DFT results

At the SOGGA level, the (010) surface plane of orthorhombic WRuCu$_2$Al$_6$ (Amm2) (8.5-Å-thick slab) shows a mean density of states in a window of roughly ±0.2 eV centred on E$_F$ of 0.478 states/eV per atom.
At the r²SCAN level, the (111) surface plane of cubic YGa$_3$ (Pm$\bar{3}$m) (14.6-Å-thick slab) shows an average nearest-neighbour interatomic distance of 2.917 Å, a slab thickness d between the centres of the outermost atoms of 12.51 Å and a closest atom–atom distance of 2.788 Å.
According to GGA-PBEsol, orthorhombic Cd$_2$HgTe$_3$ (Pmn2$_1$) has an atomic volume of 34 Å3/atom.
At the GGA-PBEsol level, monoclinic ordered Sn$_{0.4}$Ge$_{0.6}$Se$_{0.8}$Te$_{0.2}$ (Cm) shows a lowest zone-center optical phonon frequency (negative if imaginary) of 46.13 cm⁻¹.
According to DD-RSH-CAM, a neutral I vacancy (next to 3 K, 2 Na and 1 Tl) in K2NaTlI4 (P2/m) (32-atom cell) has a computed widest band gap in the vicinity of the Fermi level of 2.940 eV, a computed energy of the lowest unoccupied state relative to the highest occupied state of 1.740 eV, a M$_{tot}$ per cell of 1 Bohr magnetons and a largest local magnetic moment (spin contribution) of 0.122 Bohr magnetons.
At the r²SCAN level, Al substituting for Si (site 4 of 5) in orthorhombic ordered Ge$_{0.125}$Si$_{0.875}$ (Pmma) (sublattice concentration 1/28) (remark: doubtful) shows a substitution energy E$_{sub}$ of 0.9 eV.
At the r2SCAN+D3(BJ)-ATM level, a neutral C interstitial in ScCu5Ga7 (C2) (26-atom cell, from the pure elements) (remark: doubtful: it includes the strain energy of another functional's geometry) shows a formation enthalpy of 2.9 eV.
At the r²SCAN level, the (100) surface plane of tetragonal CeS$_2$ (P4/nmm) (12.0-Å-thick slab) shows a computed band gap of 0.3 eV.
At the r²SCAN level, a thin (10$\bar{1}$0)-oriented layer of Nb$_2$IrAl$_3$ (approximately 9 Å thick, indexed in the ordered unit cell, with Co on the outermost Al sites) (remark: doubtful: the cell isn't fully relaxed) shows a magnetization M of 0.1 μ_B/atom.
At the N12 level, Te substituting for I in trigonal Cs$_2$LiCrI$_6$ (P$\bar{3}$m1) (sublattice concentration 1/18) shows a M$_{tot}$ per cell of 9.998 Bohr magnetons and a largest local magnetic moment (spin contribution) of 2.915 Bohr magnetons.
According to DFT-LDA, trigonal CaMg$_6$Y$_2$ (P$\bar{3}$1m) has a mean density of states in a window of roughly ±0.4 eV centred on E$_F$ of 0.903 states/eV per atom.
According to r2SCAN+SOC, the (110) surface plane of tetragonal MgHf$_2$Zr (P4mm) (4.4-Å-thick slab) (remark: doubtful: it includes the strain energy of another functional's geometry) has a surface energy σ of 1.5 J/m².
According to r²SCAN, a neutral F-site vacancy (3-fold site) in alpha-PbCl2-type MnF$_2$ (24-atom host supercell) (remark: not the ground state) has a M$_{tot}$ per cell of 39 Bohr magnetons and a largest local magnetic moment (spin contribution) of 4.479 Bohr magnetons.
According to DFT-LDA, the (100) surface plane of tetragonal NbPd$_4$ (I4/m) (15.6-Å-thick slab) (remark: doubtful: it includes the strain energy of another functional's geometry) has a surface energy σ of 2.5 J/m².
At the r²SCAN level, the (10$\bar{1}$1) surface plane of rhombohedral MgFe$_6$Ge$_4$ (R$\bar{3}$m) (8.4-Å-thick slab) shows a magnetization M of 1.4 μ_B/atom.
According to HSE, tetragonal AgIn$_5$ (P4/mmm) has a mean density of states in a window of roughly ±0.4 eV centred on E$_F$ of 0.394 states/eV per atom.
At the HSE level, hexagonal LaYO$_3$ (P$\bar{6}$m2) shows a computed band gap of 3.2 eV.
At the HSE03 level, rhombohedral Zr$_2$TiVN$_4$ (R3m) shows a mean density of states in a window of roughly ±0.2 eV centred on E$_F$ of 0.394 states/eV per atom.
At the PET-OMAD-S (machine-learned potential) level, the (001) surface plane of tetragonal PtCu$_4$ (I4/m) (3.7-Å-thick slab) shows a surface energy σ of 1.9 J/m².
According to r2SCAN+D4, NiAs-type AlP (P6$_3$/mmc) has a mean density of states in a window of roughly ±0.4 eV centred on E$_F$ of 0.146 states/eV per atom.
At the HSE level, rhombohedral LaFeO3 (R-3c) shows a mean density of states in a window of roughly ±0.4 eV centred on E$_F$ of 0.000 states/eV per atom and a largest local magnetic moment (spin contribution) of 4.189 Bohr magnetons. In the lab, LaFeO3 (Pnma) shows an ordered moment of 4.4 μB (for Fe, 110 K, neutron powder diffraction).
According to r²SCAN, a neutral O-site vacancy (site 1 of 5) in monoclinic Ba$_2$VPO$_7$ (Cm) (33-atom host supercell) (remark: doubtful) has a computed widest band gap in the vicinity of the Fermi level of 1.564 eV.
At the GGA-PBEsol level, the (010) surface of FeCo6Ga3 (P21/m) (4.0 Å film) shows a surface energy σ of 2.0 J/m².
According to GGA-PBEsol, monoclinic ordered Mg$_{0.6}$Zn$_{0.1}$Hg$_{0.3}$S$_{0.2}$Te$_{0.8}$ (Cm) has a density of 5.073 g/cm^3, an average nearest-neighbour interatomic distance of 2.672 Å, an a-axis lattice constant of 36.36 Å, a lattice parameter b of 4.441 Å, a unit-cell parameter c of 7.712 Å and a β (conventional cell) of 93.94 °.
According to HISS, the (11$\bar{2}$0) surface plane of trigonal SrFeO$_6$I (P312) (5.2-Å-thick slab) (remark: not the ground state) has a computed band gap of 2.6 eV.
According to r²SCAN, N substituting for O (4-fold site) in In6WO12 (R-3) (4.17% N) has an a-axis lattice constant of 9.532 Å, a unit-cell parameter c of 9.037 Å, a mean distance between the dopant and its 4 nearest neighbours of 2.269 Å and a relative change in volume per atom of 0.711 %.
At the GGA-PBEsol level, C substituting for N (site 1 of 2) in monoclinic Y$_5$ZrN$_6$ (C2/m) (sublattice concentration 1/18) shows a mean density of states in a window of roughly ±0.4 eV centred on E$_F$ of 0.105 states/eV per atom.
According to SevenNet-0 (machine-learned potential), a neutral H interstitial in Zr2IrNi3Si4 (P-4m2) (40-atom cell, from the pure elements) has a formation enthalpy of 0.7 eV.
According to HSE, a neutral native Al interstitial in tetragonal Ba$_4$ZnAl (P4/mmm) (24-atom host supercell) has a mean density of states in a window of roughly ±0.4 eV centred on E$_F$ of 0.759 states/eV per atom.
According to GGA-PBEsol, Sc substituting for Ti in trigonal TiNi$_2$Si$_6$ (P$\bar{3}$m1) (sublattice concentration 1/4) has a mean density of states in a window of roughly ±0.4 eV centred on E$_F$ of 0.348 states/eV per atom.
According to HSE, Se substituting for Te in Au3NbTe4 (P-43m) (1 in 16) has a computed widest band gap in the vicinity of the Fermi level of 1.567 eV and a computed energy of the lowest unoccupied state relative to the highest occupied state of 1.567 eV.
According to optPBE-vdW, Cd substituting for Ca in tetragonal CaHfNi$_2$ (P4/mmm) (12.5% Cd doping) has a mean density of states in a window of roughly ±0.4 eV centred on E$_F$ of 0.637 states/eV per atom.